| compound | space group | system | experiment | theory | volume per atom [Å³ per atom] |
|---|---|---|---|---|---|
| IrPt$_4$Ni$_3$ | I4/mmm, #139 | - | - | hybrid DFT (HSE06) | 13.8 |
| Ti$_4$IrNi$_3$ | R$\bar{3}$m, #166 | - | - | hybrid DFT (HSE06) | 13.8 |
| molybdenum triboride | R$\bar{3}$m, #166 | - | - | TM | 9.1 |
| In2B2As3Bi | Fmm2 | - | - | DFT (r2SCAN) | 22.3 |
| 1T-VSe2 | P-3m1 | at 0.5 GPa | - | r²SCAN+D3(BJ) | 20.0 |
| NiAl$_2$B$_2$ | P4/mbm, #127 | - | - | DFT (r2SCAN) | 9.6 |
| La$_2$Rh$_2$PdGa$_3$ | Amm2, #38 | - | - | DFT (r2SCAN) | 20.5 |
| Ba$_2$IrCuZn$_4$ | Amm2, #38 | - | - | PET-MAD-S 1.6 (machine-learned potential) | 22.5 |
| Fe$_{13}$Ge$_3$ | Pm$\bar{3}$m, #221 | -1.5% [111] uniaxial strain | - | DFT (PBEsol) | 11.0 |
| gallium monosulfide | Pnnm, #58 | relaxed from the Pnnm structure | GaS (P63/mmc): volume = 21.57 Å³/atom (diffraction) | DFT (PBEsol) | 20.0 |
| Mg4CdSnS6 | P2/m | - | - | DFT (r2SCAN) | 19.3 |
| Zr$_4$Pd$_3$Au | Pm, #6 | - | - | DFT (r2SCAN) | 19.3 |